Fe5Ni in P4/mmm by SCAN+rVV10 (remark: not the ground state) → calculated band gap 0.00 eV
Br2ICl in C2/m, #12, +1.5% biaxial strain in the (001) plane by TPSSh → calculated band gap 2.07 eV
TaMo2 in P4/mmm, #123 by HISS → calculated band gap 0.00 eV
PbSi2 in P2/m, #10 by GGA-PBEsol → calculated band gap 0.00 eV
ScCoIr2B2 in Cccm, +1% biaxial strain in the (010) plane by r²SCAN → calculated band gap 0.00 eV
Nb6RhGa in Pm-3, #200 by HSE → calculated band gap 0.00 eV
NaBC in P-6m2 by HSE → calculated band gap 0.98 eV
InAsO4 in Cmmm, #65 by mBJ → calculated band gap 2.07 eV
AuGeTe4 in C2/m, #12, -2.4% biaxial strain in the (010) plane by HSE → calculated band gap 0.00 eV
ZnCdHg2SeTe3 in Pmm2, #25 by HSE → calculated band gap 0.58 eV
HfSnPtS6 in P3m1, #156 by LC-ωPBE → calculated band gap 6.05 eV
Cd4S3Se in R3m, #160 by MN15 → calculated band gap 2.86 eV
Ni6GeAs in P4/mmm, #123 by rev-vdW-DF2 → calculated band gap 0.00 eV
LiSrCuCl5F in P1, #1 by TM → calculated band gap 0.43 eV
ZnGa2SiP4 in I-42m, #121 by HSE → calculated band gap 2.17 eV
SnTi2S5Se in Cm, #8 by HSE → calculated band gap 0.89 eV
NbPtAl2 in P4/mmm, #123 by HSE → calculated band gap 0.00 eV
SrYGa2 in Amm2, #38, on the lattice of SrCaGa2 by WC → calculated band gap 0.00 eV
K4Li4Te3Se in Pm, #6 by r²SCAN → calculated band gap 3.07 eV
V7Pt in I4/mmm, #139 by HSE → calculated band gap 0.00 eV
La2CoNiO6 in R-3, #148, +3.6% shear strain between [11-20] and [1-100] by HSE → calculated band gap 1.06 eV
Cd2MgBeS2Se2 in Pm, #6 by HSE → calculated band gap 2.81 eV
Cu2SiS3 in Cmc21, #36, -3% biaxial strain in the (001) plane, other dimensions held by HSE → calculated band gap 2.35 eV [expt.: unstrained Cu2SiS3 (Cc): band gap = 2.56 eV (powder)]
HfTi2S3 in P-62c, #190 by AM05 → calculated band gap 0.00 eV
Mg2Hg2Se3Te in R3m, #160, +1% biaxial strain in the (11-20) plane by HSE → calculated band gap 0.76 eV
BaSrPdZn in R3m, #160 by HSE → calculated band gap 0.00 eV
AlNbO4 in Cmmm, #65, +2% biaxial strain in the (100) plane by HSE → calculated band gap 3.17 eV
YScRuAg in P4mm, #99 by HSE → calculated band gap 0.00 eV
LaZrNi4Ga2 in P-6m2, #187 by HSE → calculated band gap 0.00 eV
Nb4AlC2P in P-6m2 by HISS → calculated band gap 0.00 eV
In3AlPAs3 in Cm, #8 by r2SCAN+D3(BJ)-ATM → calculated band gap 0.83 eV
PdCuBiO in P4/nmm, #129 by HSE → calculated band gap 0.00 eV